DFT results

1. Ti<sub>2</sub>Ga (P6<sub>3</sub>/mmc): DFT (PBEsol) mean atomic volume 15.6 A^3/atom [expt.: volume = 16.15 Å³/atom (diffraction)]
2. ScBN2 (P3m1): PET-OMAD-S (machine-learned potential) mean atomic volume 10.0 A^3/atom
3. NbW<sub>2</sub>CrAsP (Pm), 2 + 2 superlattice: PET-OMat-S (machine-learned potential) formation energy per atom -0.14 eV atom⁻¹
4. ZrRu3C (Pm-3m): DFT (PBE) unit-cell edge length a 4.090 Å, volumetric mass density 9.864 g/cm³, average distance from each atom to its closest neighbor 2.214 Å, average distance from Zr to its 12 nearest neighbors 2.892 Å
5. BiScO<sub>3</sub> (bismuth scandate) (R3c): DFT (PBE) calculated band-gap energy 3.16 eV
6. ordered Cd<sub>0.5</sub>Hg<sub>0.5</sub>S (Pmn2<sub>1</sub>): PW91 calculated band-gap energy 0.39 eV
7. AlInPBr (Pm), 4 + 4 superlattice: revPBE+D3(BJ) mean atomic volume 24.5 A^3/atom
8. HfPdCdZn (Pmmm): PET-MAD-S 1.6 (machine-learned potential) formation energy per atom -0.28 eV atom⁻¹
9. In2AlGaP2As2 (P1), 2 + 2 superlattice: DFT (PBE) electron band mass 0.05 m0
10. HfZrTaNbS<sub>8</sub> (Pm), 2 + 2 superlattice: PBE+D3(BJ) mean atomic volume 19.8 A^3/atom
11. InGaPAs (Pmm2), 1 + 1 superlattice: PBEsol+D3(BJ) hole conductivity effective mass (directional harmonic mean) 0.088 m0, Hill shear modulus 37.05 GPa, polycrystalline Young's modulus (Hill) 94.89 GPa, Poisson's ratio (Voigt–Reuss–Hill average) 0.281, calculated Vickers hardness (empirical relation) 5.595 GPa, speed of sound (longitudinal, polycrystalline) 4.895 km/s
12. ordered Cd<sub>0.5</sub>Zn<sub>0.5</sub>S (P3m1): DFT (PBEsol) electron band mass 0.14 m0
13. Ti<sub>2</sub>SSe<sub>2</sub>Te (Pm): r2SCAN+D3(BJ) volumetric mass density 4.976 g/cm³, average distance from each atom to its closest neighbor 2.543 Å, unit-cell edge length a 6.070 Å, b-axis length 3.498 Å, c lattice constant 12.99 Å, conventional unit cell angle β 90.02 degrees
14. SrMgZnN<sub>2</sub> (P2/m), 1 + 1 superlattice: GLLB-SC electron band mass 0.20 m0
15. InGaSeTe, two-dimensional crystal, two layers, parallel, Se over a hollow: PBE+D4 calculated direct band gap 1.111 eV
16. La<sub>2</sub>SbF<sub>2</sub>Br (P4mm): DFT (PBE) volumetric mass density 6.151 g/cm³, average distance from each atom to its closest neighbor 2.781 Å, unit-cell edge length a 4.375 Å, c lattice constant 7.299 Å, average distance from Br to its 9 nearest neighbors 3.209 Å
17. Cs<sub>2</sub>CdPbF<sub>6</sub> (R-3m), 2 + 2 superlattice: PET-MAD-S 1.6 (machine-learned potential) formation energy per atom -2.74 eV atom⁻¹
18. orthorhombic calcium bromide: MACE-MPA-0+D3(BJ) (machine-learned potential) mean atomic volume 31.8 A^3/atom [expt.: volume = 32.74 Å³/atom (diffraction)]
19. ordered GaSe<sub>0.5</sub>S<sub>0.5</sub>, two-dimensional crystal, two layers, turned 180°, S over Se: DFT (LDA) (remark: doubtful) CBM depth below vacuum 3.87 eV
20. FeSeS (Pmn2<sub>1</sub>): DFT (PBE) electron band mass 1.46 m0
21. ordered InSe<sub>0.5</sub>S<sub>0.5</sub>, two-dimensional crystal, two layers, parallel, S over a hollow: HSE06@PBE calculated band-gap energy 1.82 eV
22. BaSrMo<sub>2</sub>O<sub>6</sub> (P4/mmm): DFT (PBEsol) calculated band-gap energy 0.00 eV
23. CaMgSi (calcium magnesium silicide) (Pnma): DFT (LDA) calculated band-gap energy 0.00 eV [expt.: band gap = 0.26 eV (photoemission)]
24. WVSe<sub>2</sub>Te<sub>2</sub> (P3m1): DFT (LDA) mean atomic volume 21.3 A^3/atom
25. SnBiSbTe<sub>4</sub>, two-dimensional crystal: HSEsol (remark: doubtful) CBM depth below vacuum 4.52 eV
26. Al<sub>6</sub>SnAu (P4/mmm), 1 + 1 superlattice: PET-OMat-S (machine-learned potential) bulk modulus B<sub>0</sub> 68 GPa
27. ordered NiSe<sub>0.5</sub>Te<sub>0.5</sub> (P-6m2): DFT (PBE) mean atomic volume 17.1 A^3/atom
28. WS<sub>2</sub> (tungsten disulfide), two-dimensional crystal, two layers, turned 180°, S over W: DFT (LDA) E<sub>vac</sub> − E<sub>VBM</sub> 5.51 eV
29. ZrSeTe, sheet, two layers, turned 180°, Se over Se: DFT (LDA) DOS near E<sub>F</sub> (about ±0.2 eV) 0.273 states/eV per atom
30. BaSrZrTiO6 (Pmm2), 2 + 2 superlattice: DFT (r2SCAN) (remark: doubtful) electron band mass 2.06 m0
31. L10 PdPt (P4/mmm), 1 + 1 superlattice: DFT (LDA) (remark: doubtful) DOS near E<sub>F</sub> (about ±0.4 eV) 1.482 states/eV per atom
32. Be<sub>8</sub>Cu<sub>2</sub>MgCd (P-4m2), 1 + 1 superlattice: SCAN calculated band-gap energy 0.00 eV